Computed values

Within DFT (PBE), a neutral interstitial N atom (Nᵢ) in NbSi₂ in P3₂12 (27-atom supercell) is found to have a largest shift of a host atom of 0.330 Å. A neutral Ti-on-Pt antisite in half-Heusler TiPtSn in F-43m (24-atom cell, from the pure elements) was studied in DFT (r2SCAN), where its formation energy equals 4.33 eV. ordered W₀.₇₅Mo₀.₂₅Se₁.₅Te₀.₅ in P3m1 was studied in PBE+D3(BJ), where its lattice constant a equals 3.334 Å and its lattice constant c equals 26.02 Å. A sheet of PtTe in R-3m (1 layer) was studied in r2SCAN+D3(BJ), where its density of states within about 0.2 eV of the Fermi level equals 0.512 states/eV per atom. Within PBE+D3(BJ), a sheet of LuLaTe6 in Amm2 (2 layers) is found to have a mean distance to the nearest neighbour of 3.107 Å, a height between the outermost atoms of 21.96 Å and a mean spacing of the layers of 12.77 Å. Co replacing Li (Co_Li) in LiNO₃ in R3̄c (1 out of 8) was studied in DFT (PBEsol), where its net spin moment of the cell equals 2 μB and its largest spin moment on one atom equals 1.966 μB. Within DFT (PBE), a (112̄0) slab of ordered Mg₀.₂₅Zn₀.₇₅S₀.₇₅Se₀.₂₅ in R3m (film thickness 7.9 Å) is found to have an ionization potential of 6.03 eV. Within DFT (PBEsol), a neutral vacancy on the Lu sublattice (V_Lu) in LuH₂ in I4/mmm ((001)-oriented, in-plane biaxial strain of -2%, supercell size 24 atoms) is found to have a density of states within about 0.4 eV of the Fermi level of 0.191 states/eV per atom. Cd3Se2Te in Cmc21 was studied in PET-OMAD-S (machine-learned potential), where its volume equals 30.1 Å³ per atom. Within SevenNet-0 (machine-learned potential), a (001) slab of beta-TaNO in P2₁/c (film thickness 5.2 Å) is found to have a surface energy of 1.24 J/m². Pt in Fm3̄m was studied in DFT (PBE), where its volume equals 15.6 Å³ per atom. Experimentally, Pt (Fm-3m) has a volume of 15.09 Å³/atom (diffraction). Within DFT (PBE), GaAlNP in P3m1 is found to have a bulk modulus of 101 GPa.